DFT results

rhombohedral Ni<sub>2</sub>Pd<sub>3</sub>CoFe<sub>2</sub> (R3m) by EAM (force field) -> C44 46.45 GPa, Hill-averaged Poisson ratio 0.355, longitudinal acoustic velocity (polycrystalline average) 4.814 km s⁻¹, polycrystalline shear wave velocity 2.283 km s⁻¹, elastic-constant Debye temperature T<sub>D</sub> 327.0 K
monoclinic HfIn<sub>2</sub>MgN<sub>4</sub> (P2/m) by sX-LDA -> calculated smallest direct gap 2.708 eV, median ħω of optical transitions 6.482 eV
orthorhombic PtTiGeSi (Pmn2<sub>1</sub>) by PBEsol -> atomic volume 15.1 A^3/atom
Mn2Co2Ni3 (Cmmm) by BEEF-vdW (remark: not the ground state; doubtful: it includes the strain energy of another functional's geometry) -> formation energy from the elements 0.05 eV/atom
triclinic C<sub>10</sub>HgMn<sub>2</sub>O<sub>10</sub> (P-1), +3% biaxial strain in the (010) plane by GW (G0W0@r2SCAN) -> calculated smallest direct gap 4.554 eV
W2MoSe6 (P-6m2), +1.5% biaxial strain in the (0001) plane by HSE06+D3 -> calculated E<sub>gap</sub> 1.34 eV
rhombohedral TiScP<sub>2</sub> (R-3m) by N12 -> formation energy from the elements -1.33 eV/atom
orthorhombic Cu<sub>3</sub>Mg<sub>5</sub> (Cmmm) by PBEsol -> atomic volume 16.6 A^3/atom
tetragonal Ni<sub>3</sub>Pt<sub>2</sub>Ru<sub>3</sub>Mn<sub>2</sub> (P4/mmm) by LDA -> total magnetic moment per atom 0.50 μB per atom
HfTiSi4 (F222), +2.4% biaxial strain in the (001) plane by PBEsol -> DOS near E<sub>F</sub> (about ±0.2 eV) 0.353 states/eV per atom, avg. in-plane stress (+ = tension) 6.886 GPa
L12 Cu<sub>3</sub>Pd, -1.5% uniaxial strain along [110] by PBEsol -> elastic strain energy 1.710 meV per atom, applied uniaxial stress (σ > 0 for tension) -2.950 GPa
tetragonal AlCo<sub>4</sub>Ni<sub>3</sub> (P4/mmm) by r2SCAN -> total magnetic moment per atom 1.07 μB per atom
tetragonal SnGaPt<sub>4</sub>Y<sub>4</sub> (P4/mbm) by PBEsol -> DOS near E<sub>F</sub> (about ±0.4 eV) 0.565 states/eV per atom, E − E(P4/m ordering) -1.030 meV per atom
monoclinic In<sub>7</sub>GaAs<sub>4</sub>Bi<sub>4</sub> (Pm), +1% uniaxial strain along [010] by r2SCAN -> atomic volume 32.6 A^3/atom
orthorhombic MoV<sub>2</sub>Ge<sub>6</sub> (C222) by HSE06 -> calculated E<sub>gap</sub> 0.00 eV
orthorhombic Nb<sub>2</sub>SbO<sub>7</sub>F (Cmmm), -3% biaxial strain in the (001) plane by HSE06 -> longest F–neighbour distance in the first coordination sphere 2.027 Å, strain component in the direction normal to (001) 0.454 %
orthorhombic Li<sub>2</sub>O (Pnma), -0.75% uniaxial strain along [001] by HSE06 -> calculated E<sub>gap</sub> 7.61 eV [observed: unstrained Li2O (Fm-3m): band gap 8.0 eV]
Ti3S4Te2 (C2/m) by HSE06+D3(BJ) -> DOS near E<sub>F</sub> (about ±0.2 eV) 0.184 states/eV per atom
hexagonal KHF<sub>2</sub> (P6<sub>3</sub>/mmc), on the lattice of TlHF2 by PBEsol -> bulk modulus B<sub>0</sub> 11 GPa [observed: unstrained KHF2 (I4/mcm): bulk modulus 25.1 GPa (powder)]
tetragonal Na<sub>2</sub>SrS<sub>2</sub> (I4/mmm) by PBEsol -> atomic volume 22.5 A^3/atom
trigonal CsZnCoH6 (P312), at 3 GPa by vdW-DF3-opt1 -> hole eff. mass (directional harmonic avg.) 1.847 m₀
orthorhombic RuSrS<sub>3</sub> (Pnma) by HSE06 -> calculated E<sub>gap</sub> 0.00 eV
tetragonal PbHgTe<sub>2</sub> (P-4m2) by HSE06 -> calculated E<sub>gap</sub> 0.46 eV
tetragonal TaBaNO<sub>2</sub> (P4/mmm) by r2SCAN -> lattice parameter a 4.104 Å, cell parameter along the c axis 4.107 Å, crystal density 8.742 g/cm³, avg. NN distance r<sub>NN</sub> 2.223 Å
tetragonal MoNb<sub>4</sub>Hf<sub>4</sub> (I4/mmm), -2.4% uniaxial strain along [100] by optPBE-vdW -> DOS near E<sub>F</sub> (about ±0.2 eV) 1.522 states/eV per atom
orthorhombic NbW<sub>3</sub>Si<sub>8</sub> (Cmmm) by r2SCAN -> DOS near E<sub>F</sub> (about ±0.4 eV) 0.199 states/eV per atom
PbCa3O4 (Pm-3m) by HSE06 -> Hill-averaged Poisson ratio 0.243, longitudinal acoustic velocity (polycrystalline average) 5.910 km s⁻¹, polycrystalline shear wave velocity 3.445 km s⁻¹, elastic-constant Debye temperature T<sub>D</sub> 461.0 K
tetragonal InAlPt<sub>2</sub>Ta<sub>2</sub> (P-4m2) by LDA -> effective mass of electrons 0.17 m₀
trigonal Ga<sub>4</sub>Se<sub>3</sub>S (P3m1) by r2SCAN+rVV10 (remark: doubtful: it includes the strain energy of another functional's geometry) -> formation energy from the elements -0.70 eV/atom
monoclinic NaIBr (Cm) by PBEsol -> crystal density 3.783 g/cm³, avg. NN distance r<sub>NN</sub> 2.877 Å, lattice parameter a 17.65 Å, lattice parameter b 5.419 Å, cell parameter along the c axis 10.22 Å, conventional-cell β 124.3 deg
CuCN2 (R-3m), -4.5% uniaxial strain along [0001], other dimensions held by r2SCAN+D3(BJ) -> DOS near E<sub>F</sub> (about ±0.2 eV) 0.452 states/eV per atom, ⟨v<sub>F</sub>⟩ 4.157 10⁵ m/s
orthorhombic AlIn<sub>4</sub>P<sub>4</sub>Sb (Imm2), at 4 GPa by MGGAC (remark: doubtful) -> extinction coefficient k at 589 nm 0.075, 193 nm refractive index 1.589